First-principles data

crystal; symmetry; system; method; remark; result; experiment
tetragonal Mo4PdSi5; P4/mmm; lattice parameters set to Ru4PdSi5 values; HSE06 hybrid DFT; -; calculated E_gap 0.0 eV; -
Ba3InO5; I4/mcm; -; r2SCAN meta-GGA; -; heat of formation -2.3 eV atom⁻¹; -
tetragonal CaAl2S4; I422; -; HSE06 hybrid DFT; -; calculated E_gap 4.7 eV; CaAl2S4 (Fddd): band gap = 4.83 eV (single crystal, 13 K, optical absorption)
orthorhombic YCoIn2; Cmcm; -; HSE06 hybrid DFT; -; D(E) averaged from about 0.4 eV below to about 0.4 eV above EF 0.534 states/eV per atom; -
tetragonal ordered Ge0.375Si0.625; P-4m2; under biaxial strain of +3.6% in the (110) plane, other dimensions fixed; GFN1-xTB (tight binding); -; "strain energy Es 28.46 meV atom⁻¹; half-trace of the in-plane stress tensor (compression negative) 4.917 GPa"; -
monoclinic CsCaInBr2Cl4; C2; -; GGA-PBEsol; -; average electron effective mass 0.75 m_e; -
rhombohedral ordered Ga0.4Al0.6N; R3m; -; r2SCAN meta-GGA; -; average electron effective mass 0.25 m_e; -
KTlO; R-3m; -; HSE06+D3; -; "density 6.209 g/cm3; ⟨dNN⟩ 2.546 Å; unit cell dimension a 3.843 Å"; -
Ta4CuPtAl4; Amm2; -; PET-OMat-S (machine-learned potential); -; average volume per atom 16 Å³ per atom; -
monoclinic Ga4SnO8; C2/m; -; DFT-LDA; -; calculated E_gap 2.0 eV; -
tetragonal Ti3Zn2Si; P4/mmm; lattice parameters set to Ti3Zn2Ga values; SOGGA; -; D(E) averaged from about 0.2 eV below to about 0.2 eV above EF 0.975 states/eV per atom; -
trigonal Cd9InSb2; P-3m1; -; GGA-PBEsol; -; bulk modulus 54 GPa; -
monoclinic Na2AcLaSe4; P2/m; -; GGA-PBEsol; -; ε(0) 15; -
SrRuIrO6; P312; -; SevenNet-l3i5 (machine-learned potential); without LO-TO splitting; maximum zone-center phonon frequency (no LO-TO splitting) 592 1/cm; -
Zn2PN3; Cmc21; -2% biaxial strain in the (010) plane; r2SCAN+D4; -; "mean electronic dielectric constant ε∞ 4.991; zero-frequency electronic refractive index (directional average) 2.234"; -
tetragonal BaPtZn2Sn; I4mm; -; BLYP; -; calculated E_gap 0.0 eV; -